DFT results

r²SCAN run on TlNaNiF4 (thallium sodium nickel fluoride) [I4mm, No. 107] finished: magnetic moment = 0.3 μ_B/atom
HSE03 run on ceria (CeO2) [Fm-3m] finished: calculated lowest direct bandgap = 3.547 eV [expt.: smallest direct gap 3.27 eV (cubic fluorite, powder, UV-vis absorption)]
GGA-PBEsol run on ZrNbO4 (zirconium niobium oxide) [R-3m, No. 166] finished: enthalpy of formation = -2.9 eV/atom
GGA-PBE run on Mg2Zn2S2SeTe [P1, No. 1], -3% biaxial strain in the (001) plane finished: calculated lowest direct bandgap = 1.761 eV
PW91 run on laffittite (AgHgAsS3) (remark: doubtful: it includes the strain energy of another functional's geometry) finished: enthalpy of formation = -0.1 eV/atom
PET-OMat-S (machine-learned potential) run on Sn4GeS3Te2 [R3m, No. 160] finished: mean atomic volume = 27 Å^3/atom
GGA-PBEsol run on YSc4GaN6 [P4mm] finished: enthalpy of formation = -1.7 eV/atom
GGA-PBE run on YI3 (yttrium iodide), 2D sheet finished: ⟨d_NN⟩ = 3.043 Å, distance between the outermost atomic planes = 3.535 Å, a-axis lattice constant = 7.698 Å, mean distance between the yttrium site and the 6 closest atoms = 3.043 Å
GGA-PBEsol run on CoAgCu [P3m1] (remark: not the ground state) finished: magnetic moment = 0.5 μ_B/atom
GGA-PBEsol run on bcc Fe [Im-3m, No. 229] finished: DOS within ~0.2 eV of E_F = 0.914 states/eV per atom, average Fermi velocity = 4.168 10⁵ m/s, spin polarisation in the vicinity of the Fermi level = 47.23 %, Voigt–Reuss–Hill shear modulus = 100.3 GPa, Hill-averaged Young's modulus = 261.9 GPa, stiffness matrix element C11 = 326.0 GPa [expt.: shear modulus 82 GPa (α, 293 K), Young's modulus 210 GPa (welded), C11 237 GPa (α, bcc, single crystal, 298 K)]
PBE0@PBE run on InGa2AlO6 (indium gallium aluminum oxide) [Cm, No. 8], +1.5% biaxial strain in the (100) plane, other dimensions held finished: calculated lowest direct bandgap = 4.312 eV
r2SCAN+rVV10 run on ZrTaCN [P3m1], -1.5% biaxial strain in the (0001) plane finished: DOS within ~0.2 eV of E_F = 0.214 states/eV per atom, average Fermi velocity = 5.450 10⁵ m/s
r²SCAN run on NbN (niobium nitride) [P6_3mc, No. 186] finished: mean atomic volume = 13 Å^3/atom [expt.: NbN (Fm-3m): volume 10.47 Å³/atom (diffraction)]
MS2 run on Pb7S6Se [R3m, No. 160] (remark: doubtful: it includes the strain energy of another functional's geometry) finished: enthalpy of formation = -0.3 eV/atom
GGA-PBEsol run on Ta3NbO10 (tantalum niobium oxide) [Amm2, No. 38] finished: effective mass of electrons = 0.86 m₀
DFT-LDA run on Pb2TiHfO6 (lead titanium hafnium oxide) [P4/mmm, No. 123] finished: mean atomic volume = 13 Å^3/atom